{"formula": "AgCu₂Y₃", "sg": "P4/mmm", "xc": "r²SCAN", "volume [Å³/atom]": 21.8}
{"formula": "Mo4AlSnC2", "sg": "P-6m2", "xc": "r²SCAN", "formation energy [eV/atom]": -0.07}
{"formula": "In2Al2NP3", "sg": "P3m1", "xc": "GFN1-xTB (tight binding)", "lowest optical phonon at the zone centre (negative if imaginary) [cm⁻¹]": 42.68}
{"formula": "Be2Cd3STe4", "sg": "Imm2", "xc": "GGA-PBEsol", "remark": "without LO-TO splitting", "highest zone-center phonon frequency [cm-1]": 526}
{"formula": "thiophosphoryl trifluoride", "sg": "Pmn2₁", "case": "at 1.5 GPa", "xc": "DD-PBE0", "theoretical band gap [eV]": 8.53}
{"formula": "SiTiV", "sg": "P4/nmm", "xc": "MACE-MPA-0 (machine-learned potential)", "formation energy [eV/atom]": -0.69}
{"formula": "Al3BP3Sb", "sg": "P3m1", "case": "at 6 GPa", "xc": "GGA-PBEsol", "change in volume [%]": -6.419}
{"formula": "AsSbSc₂Se₆", "sg": "Pm", "xc": "GGA-PBEsol", "longitudinal speed of sound in a polycrystal [km/s]": 3.450, "transverse speed of sound in a polycrystal [km/s]": 1.922, "elastic Debye temperature [K]": 218.0}
{"formula": "LiRuSiTa", "sg": "F4̄3m", "xc": "WC", "mean electron effective mass [m_e]": 0.34}
{"formula": "Cu₂PbTe₃", "sg": "Imm2", "xc": "GGA-PBEsol", "volume [Å³/atom]": 28.9}
{"formula": "Sc2Te3", "sg": "C2/c", "case": "at 6 GPa", "xc": "PET-OMAD-S (machine-learned potential)", "remark": "without LO-TO splitting", "highest zone-center phonon frequency [cm-1]": 279}
{"formula": "wurtzite boron nitride", "case": "uniaxially strained by +2.4% along [11̄00]", "xc": "B3LYP", "theoretical band gap [eV]": 7.33, "expt.": "unstrained BN (hexagonal, P63/mmc): band gap = 6.4 eV (approximate)"}
{"formula": "GeSb₂Se₄", "sg": "R3̄m", "case": "uniaxially strained by -0.75% along [0001]", "xc": "PBE0", "theoretical band gap [eV]": 0.91}
{"formula": "CsKAuP", "sg": "P21/m", "case": "at 1 GPa", "xc": "GGA-PBEsol", "lowest optical phonon at the zone centre (negative if imaginary) [cm⁻¹]": 39.30}
{"formula": "InGa2AlAsSb3", "sg": "Cm", "xc": "GGA-PBEsol", "bulk modulus [GPa]": 53}
{"formula": "Ag5Al", "sg": "P4/mmm", "case": "at 6 GPa", "xc": "WC", "density of states within about 0.2 eV of the Fermi level [states/eV per atom]": 0.283}
{"formula": "CdGeNa₂Se₄", "sg": "I4̄2m", "xc": "r²SCAN", "mean electronic relative permittivity": 5.872, "long-wavelength refractive index (mean over directions)": 2.423}
{"formula": "NS2", "sg": "Im-3", "xc": "r2SCAN+rVV10", "theoretical band gap [eV]": 0.28}
{"formula": "Mg3CdSTe3", "sg": "R3m", "case": "on the lattice of Mg3ZnSTe3", "xc": "r²SCAN", "mean distance to the nearest neighbour [Å]": 2.576, "mean distance from the Cd site to its 4 nearest neighbours [Å]": 2.729}
{"formula": "ordered Cd₀.₇₅Zn₀.₂₅Te", "sg": "R3m", "xc": "r²SCAN", "mean electron effective mass [m_e]": 0.10}
{"formula": "zincblende beryllium selenide", "sg": "F4̄3m", "case": "applied [001]–[110] shear of +3.38%", "xc": "HSE06+BSE", "refractive index at 589 nm with excitons": 2.638}
{"formula": "MgNa₂Se₄Zr", "sg": "P2/m", "xc": "rSCAN", "hole mass (harmonic mean over directions) [m_e]": 0.479}
{"formula": "Ag₂CaGaS₄", "sg": "I4̄2m", "xc": "GGA-PBEsol", "bulk modulus [GPa]": 62}
{"formula": "Ni₇Zn", "sg": "Fm3̄m", "xc": "MACE-MPA-0 (machine-learned potential)", "bulk modulus [GPa]": 189}
{"formula": "Hf2CN4", "sg": "P-3m1", "case": "+2% uniaxial strain along [0001], other dimensions held", "xc": "DD-PBE0", "theoretical smallest direct gap [eV]": 3.896}
{"formula": "CrO₂Sn", "sg": "P6₃/mmc", "case": "(112̄0) plane strained biaxially by +1.5%", "xc": "HISS", "theoretical band gap [eV]": 0.00}
{"formula": "InNaSe₂", "sg": "P6̄m2", "xc": "WC", "formation energy [eV/atom]": -0.59}
{"formula": "AgPbRhS₄", "sg": "Imma", "xc": "PET-OMAD-S (machine-learned potential)", "formation energy [eV/atom]": -0.31}
{"formula": "PdTi₄Zn", "sg": "Cmmm", "xc": "HSE", "volume [Å³/atom]": 16.1}
{"formula": "silver aluminium sulfide", "sg": "P3m1", "case": "(101̄0) plane strained biaxially by -0.5%", "xc": "r²SCAN", "volume [Å³/atom]": 18.2, "expt.": "unstrained AgAlS2 (P3m1): volume = 18.14 Å³/atom (diffraction)"}
{"formula": "Ge₃PbSi", "sg": "Imm2", "xc": "PET-MAD-S 1.6 (machine-learned potential)", "remark": "without LO-TO splitting", "highest zone-center phonon frequency [cm-1]": 431}
{"formula": "AuF₆Gd", "sg": "R3̄", "xc": "r²SCAN", "remark": "doubtful: it relaxed to a cell whose proportions differ from the given one's by over 8%", "mean electron effective mass [m_e]": 1.45}